Computed values

Mo2S3Te, sheet by HSE06 => E_vac − E_VBM 5.86 eV
L12 Au3Cu by EAM (force field) => V/N 15.3 Å³/atom; vs measured: volume 15.58 Å³/atom (diffraction)
MoCrSi2 in P21 by PET-OMat-S (machine-learned potential) => isotropic shear modulus μ (Hill approximation) 96.39 GPa, polycrystalline Young's modulus (Hill) 246.4 GPa, ν (Hill average) 0.278, speed of sound (longitudinal, polycrystalline) 7.042 km/s, vt (polycrystal) 3.904 km/s, Debye temperature ΘD from the average sound velocity 545.1 K
CdZnS2 in R3m, No. 160 by LDA => theoretical smallest direct gap 1.117 eV
Sc3Ga2N5 in C2/m, No. 12 by PBEsol => a-axis lattice constant 9.690 Å, unit-cell edge length b 4.438 Å, c-axis length 6.796 Å, ρ 5.402 g cm⁻³, average nearest-neighbour interatomic distance 2.114 Å, angle between the a and c axes of the conventional cell 133.6 degrees
Mg2Cd2SeTe3 in Amm2, Bi substituting for Se, 1 in 4 by PBE (remark: doubtful) => M_tot per cell 0.332 μB, largest local spin magnetic moment μ_spin 0.084 μB
HfMoC in P3m1, No. 156, neutral hafnium-site vacancy (V_Hf), 27-atom simulation cell, with respect to the elemental phases by LDA (remark: doubtful: it includes the strain energy of another functional's geometry) => formation enthalpy 5.21 eV
Ga4AlP5 in R3m, (11-20) surface, 3.8 Å film by LDA => theoretical smallest direct gap 2.001 eV
Cd5S4Te in R3m by PBEsol => isotropic shear modulus μ (Hill approximation) 13.63 GPa, polycrystalline Young's modulus (Hill) 37.83 GPa, C11 77.71 GPa, C12 49.77 GPa, C13 39.69 GPa, C33 89.46 GPa
Sr2CuO4 in I4/mmm, No. 139, (001) surface plane, thickness t = 6.0 Å by PBE (remark: doubtful) => mean density of states in a window of roughly ±0.2 eV centred on EF 0.326 states/eV per atom
GeSSe in P3m1, No. 156, neutral selenium-site vacancy (V_Se) (site 1 of 2), 24-atom simulation cell, with respect to the elemental phases by PBE+D3(BJ) => formation enthalpy 0.82 eV
Mo4S6SeTe in Pm, Br substituting for S (site 5 of 6), 1 in 12 by PBE+D3(BJ) => substitution energy 1.41 eV
InAlCTe in R3m, No. 160, (11-20) surface plane, thickness t = 7.1 Å by PBE (remark: doubtful: it includes the strain energy of another functional's geometry) => surface energy σ 0.20 J m⁻²
Ca2AuAgSb4 in P-4m2, No. 115 by PBEsol => a-axis lattice constant 4.428 Å, c-axis length 9.824 Å
t-HfO2, (100) surface plane, thickness t = 5.4 Å by HSE06@PBE => theoretical bandgap energy 4.29 eV; vs measured: HfO2 (phase not stated): band gap 6.0 eV (gate dielectric)
InGa2As3 in Imm2, (100) surface, 8.1 Å film by HSEsol => E_vac − E_VBM 5.38 eV
HfTiSi8C10 in Cm, No. 8 by GFN1-xTB (tight binding) (remark: doubtful) => hole effective mass (harmonic mean over directions) 1.724 m₀
In2Ga2AlP2As3 in Cm, No. 8 by LDA (remark: doubtful: it includes the strain energy of another functional's geometry) => formation energy from the elements -0.31 eV per atom
FeIr3 in Pm-3m, No. 221, (111) surface plane, thickness t = 8.7 Å by PBEsol (remark: doubtful) => work function φ 5.53 eV
Na2MgCl4 in Pbam, (100) surface, 13.7 Å film by PBEsol => conduction band minimum below the vacuum level 2.76 eV
Ba2ZrTiO6 in Fm-3m, neutral Ti vacancy, 40-atom cell by r2SCAN (remark: doubtful: the moment doesn't fit the electron count, so bands are partly filled on this k-mesh) => M_tot per cell 3.334 μB, largest local spin magnetic moment μ_spin 0.436 μB
Ge2Sb2Te5 in P-1, No. 2, (100) surface plane, thickness t = 10.2 Å by PBE => conduction band minimum below the vacuum level 4.26 eV
GaAl4As5 in I-4, No. 82, (100) surface plane, thickness t = 4.5 Å by HSE06 (remark: doubtful: the step to a band edge, which was taken from another method's bands, may not hold here) => theoretical smallest direct gap 0.896 eV
HfZrO4 in Pc, neutral O vacancy (site 4 of 4), 24-atom cell, from the pure elements by PBEsol (remark: doubtful: it includes the strain energy of another functional's geometry) => formation enthalpy 6.59 eV